Calculated properties

ThHfSb [I4/mmm]
functional: r2SCAN meta-GGA
energy of formation: -0.68 eV per atom

IrPt₂B₂ [R3̄m]
functional: r2SCAN meta-GGA
energy of formation: -0.20 eV per atom

Sr₂ZnBeF₈ [I4̄]
functional: r2SCAN+rVV10
energy of formation: -3.67 eV per atom

Hf₂N₂ICl [P3̄m1]
functional: r2SCAN+D4
energy of formation: -1.91 eV per atom

Y5Pd2Bi [I4/mcm]
functional: r2SCAN meta-GGA
energy of formation: -0.76 eV per atom

NiThTe [P-3m1]
functional: r2SCAN+rVV10
energy of formation: -0.73 eV per atom

BaPb(BO3)2 [R-3]
functional: HSE06+D3
energy of formation: -2.25 eV per atom

Ca2Sb [I4/mmm]
functional: DFT (PBE)
energy of formation: -0.89 eV per atom

TlZnAsS₃ [Cmce]
functional: r2SCAN+rVV10
energy of formation: -0.53 eV per atom

ZnF₂ [Fm3̄m]
functional: r2SCAN meta-GGA
energy of formation: -2.46 eV per atom
experiment: ZnF2 (P42/mnm): formation enthalpy -764 kJ/mol (298 K, thermochemical tables)

Sr₂NiO₄ [I4/mmm]
functional: r2SCAN+U
energy of formation: -2.17 eV per atom

Li₃Mg₂BiTe₂ [I4̄m2]
functional: r2SCAN meta-GGA
energy of formation: -0.86 eV per atom

C₅H₃O₄ [P2₁/c]
functional: r2SCAN meta-GGA
energy of formation: -0.73 eV per atom

BaCu2SnSe4 [Ama2]
functional: r2SCAN meta-GGA
energy of formation: -0.88 eV per atom

Co₂Rh₄AsP₂ [I4mm]
functional: r2SCAN meta-GGA
energy of formation: -0.55 eV per atom

CsLiIr₄B₄ [P4/mmm]
functional: DFT (PBE)
energy of formation: -0.27 eV per atom

PdZnP [Pnma]
functional: r2SCAN meta-GGA
energy of formation: -0.22 eV per atom

TlV6S8 [P-3], no spin
functional: r2SCAN meta-GGA
energy of formation: -1.11 eV per atom

TaS2 [P63mc]
functional: r2SCAN+D4
energy of formation: -1.19 eV per atom
experiment: TaS2 (phase not stated): formation enthalpy -354 kJ/mol, or -1.223 eV/atom (298.15 K)

LaInF₆ [P2₁/m]
functional: r2SCAN meta-GGA
energy of formation: -3.62 eV per atom

Ca₂CuNiN₂ [Pmmm]
functional: r2SCAN meta-GGA
energy of formation: -0.71 eV per atom

Tm₂AlSi₂ [Immm]
functional: r2SCAN meta-GGA
energy of formation: -0.76 eV per atom

CdPbSb₂As₄P₈ [Pnma]
functional: r2SCAN meta-GGA
energy of formation: -0.02 eV per atom

Fe₃AlC [R3̄m]
functional: r2SCAN meta-GGA
energy of formation: -0.03 eV per atom

CsPdBr₃ [P2₁/c]
functional: r2SCAN+rVV10
energy of formation: -1.06 eV per atom

Na₄Mg₃ZnH₁₂ [P1̄]
functional: r2SCAN meta-GGA
energy of formation: -0.24 eV per atom

cubic perovskite CsSnF₃
functional: r2SCAN meta-GGA
energy of formation: -2.58 eV per atom

BaPt₂ [P6/mmm]
functional: r2SCAN+rVV10
energy of formation: -0.79 eV per atom

BaPd₂Si [Cmcm]
functional: r2SCAN meta-GGA
energy of formation: -0.73 eV per atom

HfCoGa₅ [P4/mmm]
functional: BEEF-vdW
energy of formation: -0.30 eV per atom

SrCaSeCl₂ [P3m1]
functional: r2SCAN+rVV10
energy of formation: -2.62 eV per atom

Co₁₁Ni₁₂B₆ [Fm3̄m]
functional: r2SCAN meta-GGA
energy of formation: -0.13 eV per atom